First-principles data

PET-MAD-S 1.6 (machine-learned potential) gives SrGaSiH in #156 (-2% (0001) biaxial strain) an atomic volume of 18 A^3/atom. Experimentally, unstrained SrGaSiH (P3m1) has a volume of 19.00 Å³/atom (diffraction).
PBEsol predicts that CsCl-type cobalt aluminide (remark: without LO-TO splitting) has a highest Γ-point phonon frequency of 340 1/cm.
PET-OMAD-S (machine-learned potential) predicts that TiWTaC in P-6m2 (remark: without LO-TO splitting) has a highest Γ-point phonon frequency of 676 1/cm.
PET-OMAD-S (machine-learned potential) gives B1 calcium telluride an atomic volume of 31 A^3/atom. Experiment gives it a volume of 31.93 Å³/atom (diffraction).
r²SCAN gives B2 RuTi in #221 an atomic volume of 14 A^3/atom. As measured, RuTi (Pm-3m) has a volume of 14.42 Å³/atom (diffraction).
PBEsol predicts that zinc-blende InP in F-43m (+1.5% biaxial strain in the (001) plane) (remark: without LO-TO splitting) has a highest Γ-point phonon frequency of 291 1/cm. Experiment gives InP (F-43m) a highest zone-centre phonon of 304 cm⁻¹ (at room temperature, by Raman scattering, on a single crystal).
r²SCAN gives thallium chloride in #225 a density of 5.994 g/cm^3, an average nearest-neighbor distance of 3.215 Å, a lattice parameter a of 6.429 Å and a mean Tl-site bond distance (CN = 6) of 3.215 Å. Measurements on TlCl (Fm-3m) find a density of 6.37 g/cm³ (NaCl structure). Measurements on TlCl (Fm-3m) find a = 6.3 Å (film).
PBEsol gives Ta2NbN3 in R32 (+3.6% biaxial strain in the (0001) plane) an atomic volume of 11 A^3/atom.